First-principles data

| compound | symmetry | system | theory | remark | result | measured |
|---|---|---|---|---|---|---|
| AlGaN2 | P3m1, no. 156 | - | PBE+D3(BJ) | - | lowest optical phonon at the zone centre (negative if imaginary) 197.3 cm⁻¹ | - |
| TiZrHf2N4 | P2/m, no. 10 | -1% equibiaxial strain in (001) | PET-OMat-S (machine-learned potential) | - | volume 11.2 Å³ per atom | - |
| tantalum nickel sulfide (Ta2NiS5) | Cmcm, no. 63 | +0.5% equibiaxial strain in (010) | PET-OMAD-S+D3(BJ) (machine-learned potential) | without LO-TO splitting | highest zone-center phonon 411 cm⁻¹ | Ta2NiS5 (Cmcm): highest zone-centre phonon = 393 cm⁻¹ (the highest Raman-active mode, by Raman scattering, on a single crystal) |
| WMo2Si6 | C222 | - | DFT (PBEsol) | - | longest distance from W to its first shell of neighbours 2.658 Å | - |
| geikielite (MgTiO3) | R-3 | - | HSE06 hybrid DFT | - | computed band gap 5.24 eV | band gap = 3.7 eV (298 K) |
| zirconium disulphide (ZrS2) | - | 2D form, ε = +4% along the shortest lattice translation, zero transverse strain | r2SCAN meta-GGA | - | energy relative to the unstrained cell 14.68 meV/atom; uniaxial stress, positive in tension 2.935 N/m | - |
| BiCo2Ti | Fm-3m, no. 225 | - | PET-OMat-S (machine-learned potential) | - | volume 15.1 Å³ per atom | - |
| CuAu-ordered GaInP2 | - | - | DFT-LDA | - | volume 22.2 Å³ per atom | - |
| Ga6P5As | Pmm2, no. 25 | - | DFT-LDA | - | formation energy -0.41 eV per atom | - |
| WSSe | - | 2D form, under an in-plane biaxial strain of +1.5% | DFT (PBEsol) | - | mean distance to the nearest neighbour 2.453 Å; height between the outermost atoms 3.208 Å; shortest distance from S to its first shell of neighbours 2.415 Å; longest distance from S to its first shell of neighbours 2.415 Å | - |
| Ag3CuAu8 | C222 | - | DFT (PBE) | doubtful | density of states within about 0.4 eV of the Fermi level 0.280 states/eV per atom | - |
| Zr2SSe3 | P3m1 | - | PBE+D3(BJ) | - | volume 23.7 Å³ per atom | - |
| hexagonal YAlO3 | P63/mmc | - | DFT (PBE) | - | bulk modulus 171 GPa | YAlO3 (GdFeO3-type perovskite, Pnma): bulk modulus = 192 GPa (isothermal, from high-pressure compression) |
| ScGa3O6 | R3, no. 146 | - | DFT (PBE) | - | density 5.523 g/cm³; mean distance to the nearest neighbour 1.964 Å; lattice constant a 5.133 Å; lattice constant c 13.84 Å; mean distance from the Sc site to its 6 nearest neighbours 2.125 Å | - |
| α-gallium mononitride | - | +2.4% axial strain in the [1-100] direction | DFT (PBEsol) | - | lowest optical phonon at the zone centre (negative if imaginary) 137.0 cm⁻¹ | - |
| Rb3CrBr6 | I4/mmm | - | LDA+U | - | largest spin moment on one atom 3.100 μB | - |
| PtNiSi2 | Pmn21 | -0.8% biaxial strain in the (001) plane | DFT-LDA | - | longest distance from Si to its first shell of neighbours 2.710 Å; strain normal to the (001) plane 0.858 % | - |
| Ni | Fm-3m | - | revPBE | doubtful | magnetic moment 0.60 μB per atom | saturation moment per atom = 0.6 μB (bulk value) |
| Co4B3 | C2/c, no. 15 | - | PET-OMat-S (machine-learned potential) | - | bulk modulus 260 GPa | - |
| HfSiC2 | P63mc, no. 186 | (0001) in-plane biaxial strain of +1.5%, no out-of-plane cell relaxation | DFT (PBE) | - | energy relative to the unstrained cell 6.661 meV/atom; mean in-plane stress, positive in tension 5.238 GPa | - |
| Bi2Sb2Se3STe2 | Cm, no. 8 | - | PBE+D3(BJ) | - | formation energy -0.25 eV per atom | - |
| PtNbS4 | C2/m, no. 12 | - | vdW-DF2 | - | density of states within about 0.2 eV of the Fermi level 0.628 states/eV per atom | - |
| BiSbS3 | - | 2D form | PBE+D3(BJ) | - | computed band gap 0.69 eV | - |
| CoNiCuAl | I-4m2 | - | DFT (PBEsol) | - | magnetic moment 0.23 μB per atom | - |